* PdIr3Ge2 (P-6m2): r2SCAN average volume per atom 14.5 A^3/atom
* KTcCl6 (R-3m): PET-MAD-S 1.6 (machine-learned potential) average volume per atom 25.9 A^3/atom
* Mo5Ir3Ni2 (Cm), at 10 GPa: HSE12s average volume per atom 13.4 A^3/atom
* Sc6Bi4SeS (C2): PET-MAD-S 1.6 (machine-learned potential) average volume per atom 24.4 A^3/atom
* C7H5NO5 (P-1), +0.8% biaxial strain in the (100) plane: HSE06+D3 average volume per atom 9.9 A^3/atom; vs observed: unstrained C7H5NO5 (P-1): volume 10.21 Å³/atom (298 K, diffraction)
* In2Ti2O7 (C2/m): HSE06 average volume per atom 13.7 A^3/atom
* Cd2Hg2STe3 (P3m1): TPSSh average volume per atom 33.4 A^3/atom
* HfAs2 (Pnma): MACE-MPA-0 (machine-learned potential) average volume per atom 18.8 A^3/atom
* UV2 (Fd-3m): HSE06 average volume per atom 15.7 A^3/atom
* Hf2VGe2 (P4/mbm): PBEsol average volume per atom 16.8 A^3/atom
* rhombohedral S (R-3): LDA average volume per atom 20.0 A^3/atom; vs observed: volume 23.56 Å³/atom (183 K, diffraction)
* CsAg3F6 (Cmmm): SOGGA average volume per atom 17.2 A^3/atom
* In3Al5Sb7As (R3m): PBEsol average volume per atom 30.4 A^3/atom
* Zr2Co3NiSi4 (P-4m2): PBEsol average volume per atom 13.2 A^3/atom
* V2RhNi8 (C2/m): PBEsol average volume per atom 11.0 A^3/atom
* Mg2Hg3Se5 (I-4m2): PBEsol average volume per atom 27.8 A^3/atom
* tetragonal PdS: r2SCAN average volume per atom 17.4 A^3/atom; vs observed: volume 17.07 Å³/atom (diffraction)
* Sn5SiN8 (R-3m): PET-OMat-S (machine-learned potential) average volume per atom 12.7 A^3/atom
* CdScRhPt (F-43m): HSE06 average volume per atom 16.7 A^3/atom
* Mg2ZnAl (P63/mmc): PET-OMat-S (machine-learned potential) average volume per atom 19.3 A^3/atom
* LiRhSe2 (P-3m1), at 16 GPa: PBEsol average volume per atom 14.6 A^3/atom
* In7GaTe3Se5 (P3m1), +1.5% biaxial strain in the (0001) plane: rev-vdW-DF2 average volume per atom 32.3 A^3/atom
* rock-salt TaC, -2.4% biaxial strain in the (111) plane: MS-B86bl average volume per atom 10.7 A^3/atom; vs observed: unstrained TaC (Fm-3m): volume 11.04 Å³/atom (diffraction)
* AgCuHgGeTe4 (I-4), -0.8% uniaxial strain along [110]: PBEsol average volume per atom 29.5 A^3/atom
* Ti6Ga2Se (Fm-3m): HISS+SOC average volume per atom 17.4 A^3/atom
* Cs2CaCd2S4 (C2/m): r2SCAN+SOC average volume per atom 29.3 A^3/atom
* Mn6S4SeTe (Cm): PBEsol (remark: not the ground state) average volume per atom 22.3 A^3/atom
* Zn2SiO4 (I-42d): PBEsol average volume per atom 11.4 A^3/atom; vs observed: Zn2SiO4 (R-3): volume 12.46 Å³/atom (diffraction)
* RbMg4Sb3 (P4/mmm), -1% uniaxial strain along [001]: SevenNet-0 (machine-learned potential) average volume per atom 31.9 A^3/atom
* Nb2MoReSe8 (P3m1), -3% biaxial strain in the (0001) plane: r2SCAN+rVV10 average volume per atom 20.4 A^3/atom
* Ta3Nb4C2N5 (R3m), at 4 GPa: r2SCAN average volume per atom 10.8 A^3/atom
* RbTiBr3 (P6_3/mmc): PBEsol average volume per atom 28.6 A^3/atom